DFT results

formula  symmetry  system  method  V/N [Å^3/atom]  expt.
trigonal BaRhSiO6  P312  -  r2SCAN  13.7  -
tetragonal Lu2ZrInO  P4/mmm  -  PBEsol  18.8  -
monoclinic W2SeS2Te  Cm  -0.5% uniaxial deformation along [001]  rVV10  21.3  -
trigonal SnZn3Se3Te  P3m1  -  r2SCAN  26.9  -
tetragonal ScPdIn2  P4/mmm  -  PET-MAD-S 1.6 (machine-learned potential)  19.8  -
Ba2Ti3O8  C2/m  -  SevenNet-l3i5 (machine-learned potential)  14.9  -
tetragonal NiAgIn4  P4/mmm  at 1.5 GPa  BLYP  24.3  -
trigonal BaSi2  P-3m1  (10-10) in-plane biaxial strain of +1.5%  SOGGA  24.5  unstrained BaSi2 (P-3m1): volume = 25.20 Å³/atom (diffraction)